Computed values

Cd$_4$S$_3$Se (Amm2, #38) by DFT (PBE) -> highest Gamma-point phonon wavenumber of the calculated cell 271.9 cm-1
In2Ga4P2SbAs3 (P1) by r2SCAN meta-GGA -> heat of formation -0.4 eV/atom
KCu3S2 (C2/m), (100) surface, 19.8 Å film by BLYP (remark: doubtful: it includes the strain energy of another functional's geometry) -> surface energy 0.4 J/m2
NaScN$_2$I$_2$ (P4/mbm, #127) by DFT (PBE) -> N(E) within ~0.4 eV of E$_F$ 0.370 states/eV per atom
MgCoF$_4$ (Cmmm, #65), (010) face, d$_{slab}$ = 6.6 Å by DFT (PBE) -> ionization energy 5.6 eV
FeNiB$_2$, thin (010)-oriented layer, thickness ≈ 9 Å, indices referred to the ordered cell, Mn substituted for the outermost Fe by DFT (PBEsol) -> mean distance to the closest neighbouring atom 1.925 angstrom, thickness between the outermost atoms 7.519 angstrom, substituent–host nearest-neighbor distance in the film 2.096 angstrom
Ba (Fm-3m), (111) surface, 14.3 Å film by PET-OMat-S (machine-learned potential) -> surface energy 0.2 J/m2
Si$_2$GeC (P-4m2, #115) by PET-OMAD-S (machine-learned potential) -> excess enthalpy over a mechanical mixture of P-4m2 Ge$_3$C and P-4m2 Si$_3$C -53.26 meV per atom
Tl$_2$VCS (P-6m2, #187) by HSEsol -> calculated E$_g$ 0.0 eV
Mg$_2$SnGeO$_6$ (R3, #146), neutral antisite tin on the germanium sublattice, 40 atoms per supercell by DFT (PBE) -> average outward movement of the atoms coordinating the defect site 0.123 angstrom, maximum atomic displacement in the host lattice 0.163 angstrom
B31 NiSi by DFT-LDA -> N(E) within ~0.2 eV of E$_F$ 0.232 states/eV per atom
Zn$_4$S$_3$Se (Pm, #6) by DFT (PBEsol) -> a-axis lattice constant 6.292 angstrom, b-axis length 3.832 angstrom, c 6.639 angstrom, ∠(a, c) of the conventional cell 90.02 degrees
In$_2$AlBP$_4$ (Cm, #8) by DFT (PBEsol) -> heat of formation -0.1 eV/atom
rock-salt CdS (Fm-3m), (001) surface, 13.6 Å film by LAK -> calculated direct band gap 2.357 eV [experiment: bulk CdS (wurtzite, P63mc): band gap = 2.5 eV (bulk)]
SbFeO3 (R3c), Pb substituting for Sb, 1 in 6 by DFT (PBEsol) -> energy of substitution 0.5 eV
In$_2$AlP$_3$ (P3m1, #156), (11-20) face, d$_{slab}$ = 4.1 Å by HSE06@PBE -> calculated E$_g$ 2.6 eV
NbTaC$_2$ (P4/mmm, #123), lead-for-tantalum substitution, 1 out of 8 by PW91 -> N(E) within ~0.4 eV of E$_F$ 0.354 states/eV per atom
Cd2HgS3 (Cm), Sb substituting for S (next to 2 Cd and 2 Hg), 1 in 15 by DFT (PBE) -> energy of substitution 2.0 eV
Hf2Sn6PS15 (Cm), close pair by DFT (PBE) -> binding energy E$_b$ of the defect pair (negative for attraction) -0.511 eV
WMo$_2$S$_6$, neutral antisite molybdenum on the tungsten sublattice in a sheet, 36 atoms per supercell by DFT (PBE) -> ionization energy 5.8 eV
rock salt ZrN (Fm-3m, #225) by DFT (PBE) -> volume 12 Å^3/atom [experiment: volume = 11.99 Å³/atom (diffraction)]
AgAl (P2/m, #10), (100) face, d$_{slab}$ = 13.5 Å by PBEsol+D3(BJ) -> electron work function 4.2 eV
GeSb2Se2Te2 (R3m), sheet, 1 layer by HSE06 hybrid DFT (remark: doubtful) -> CBM depth below vacuum 3.8 eV
CsRbSnI$_6$ (F-43m, #216) by r²SCANh (remark: doubtful: it includes the strain energy of another functional's geometry) -> excess enthalpy over a mechanical mixture of Fm-3m Cs$_2$SnI$_6$ and Fm-3m Rb$_2$SnI$_6$ 0.348 meV per atom